Computed values

Compound	Space group	Case	experiment	Functional	Remark	Result
MnMoN₂	P6₃/mmc	(0001) surface plane	-	r2SCAN meta-GGA	-	ionization potential 3.2 eV
BiSnTa₉W₁₂	P4mm	-	-	r2SCAN meta-GGA	-	density 16.95 g/cm³; energy above competing phases 44 meV/atom; cohesive energy 7.57 eV/atom; states at Fermi level 0.44 per eV per atom
CrLiTe₂	P3̄m1	-	-	r2SCAN meta-GGA	-	net magnetic moment 0.0 μB per atom
Al₂LiN₆TaW₂	C222₁	-	-	DD-RSH-CAM with spin-orbit coupling	-	calculated excess of the least direct gap over the band gap by DD-RSH-CAM 0.67 eV
Al₂GaKTe₄	C2/c	-	-	r2SCAN meta-GGA	-	bulk modulus 17 GPa
Al₂NiTb	Cmcm	-	saturation moment per atom = 1.755 μB (polycrystal, 2 K, isothermal magnetization)	r2SCAN meta-GGA	4f moments left out	net magnetic moment 0.0 μB per atom
Ca₃Ge₅Lu₂	Pnma	(110) surface plane	-	r2SCAN meta-GGA	-	work function 3.4 eV
AgF₃₂Sr₃Y₈	Cm	-	-	r²SCAN0	the magnetic order is undecided	largest atomic moment 0.66 μB; magnetisation 0.02 T